First-principles data

crystal; space group; system; functional; remark; magnetic moment per atom [μB/atom]; observed
tetragonal Nb-Co-Ni compound NbCo₂Ni; P4/mmm; -; r2SCAN; -; 1.0; -
Fe3Ir6GeSi2; P-3m1; -; AM05; -; 0.9; -
orthorhombic Pd-Mn-Pt-Ni compound Pd₂MnPt₃Ni₂; Cmmm; -; LDA (VWN); -; 0.6; -
monoclinic Sb₂RuAlO₆; C2/m; -; RPBE; -; 0.1; -
NbFe6Pb6; P6/mmm; -; vdW-DF-cx; -; 1.2; -
tetragonal magnesium manganese arsenide (Mg₇MnAs₄); P4̄2m; P = 3 GPa; PBE; doubtful; 0.2; -
orthorhombic Ru-Co compound Ru₁₁Co; Pmm2; -; PBE; -; 0.1; -
rhombohedral lanthanum iron aluminum oxide (La₂FeAlO₆); R3̄; -; r²SCANh; not the ground state; 0.5; -
hexagonal yttrium orthoferrite; P6₃/mmc; FM ordering; PBEsol; -; 0.8; -
tetragonal Fe-Mn-Zn compound FeMn₃Zn₄; P4/mmm; ε_biax = +1% in the (001) plane; PBEsol; -; 1.3; -
VSSe; -; 2D sheet; PW91; -; 0.3; -
Mn2Ni3Zn; P4/mmm; -; vdW-DF2; -; 1.4; -
cubic PbCaZrRuO₆; F4̄3m; -; r2SCAN; -; 0.2; -
L12 Fe₃Pt; Pm3̄m; P = 3 GPa; PBE; -; 2.1; Fe3Pt (Cu3Au type, Pm-3m) at ambient pressure: saturation moment per atom = 2.24 μB (0 K, ordered state)
orthorhombic titanium manganese oxide (TiMnO₄); Pmn2₁; -; PBEsol; not the ground state; 0.5; -
orthorhombic perovskite lanthanum manganite; -; ε_biax = -0.8% in the (001) plane; PBEsol; -; 0.8; -
trigonal Ru-Ni compound RuNi; P3m1; -; RPBE; -; 0.1; -
Fe4STe3; Pmm2; +2% biaxial strain in the (100) plane, other dimensions held; PBEsol; doubtful; 0.6; -
MnN; I4/mmm; -; revPBE; -; 0.0; -
tetragonal perovskite SRO; I4/mcm; +2.4% [100] uniaxial strain; r2SCAN; -; 0.4; unstrained SrRuO3 (orthorhombic perovskite, Pnma): saturation moment per atom = 0.32 μB (single crystal, magnetization)
tetragonal Co-Ni-Al compound CoNiAl₂; P4/mmm; -; SCAN; -; 0.2; -
Fe2Pt3Ni3; P-4m2; -3% biaxial strain in the (001) plane; r2SCAN; -; 1.3; -
orthorhombic Co-Fe compound CoFe; Imma; -; RPBE; -; 2.1; CoFe (Pm-3m): saturation moment per atom = 2.5 μB (0 K)
LaPrCl6; P-6; +2.4% biaxial strain in the (0001) plane; HSE06; -; 0.2; -
monoclinic Mn-Ni-Cu-Al compound Mn₃NiCu₂Al₆; P2/m; P = 4.5 GPa; PBE; -; 0.5; -
orthorhombic hafnium titanium vanadium oxide (HfTiV₂O₈); Cmm2; ε_biax = -1% in the (010) plane; PBEsol; -; 0.2; -
Ni2In-type FeNiGe; -; -; PW91; not the ground state; 0.7; -
orthorhombic Hf₃VCN₃; Amm2; under +1.5% shear between [010] and [001]; PBE+rVV10L; -; 0.1; -
tetragonal V-Ni-Al compound VNi₉Al₂; P4/mmm; -; PBE; -; 0.0; -
orthorhombic strontium titanium chromium oxide (SrTi₂Cr₂O₉); Pmmn; -; PBE+U; -; 0.3; -
tetragonal strontium zirconium ruthenium oxide (Sr₂ZrRuO₆); P4/mmm; -; AM05; "not the ground state; doubtful"; 0.0; -
monoclinic hafnium vanadium oxide (HfVO₄); Pc; ε_biax = +1% in the (001) plane; PBEsol; -; 0.2; -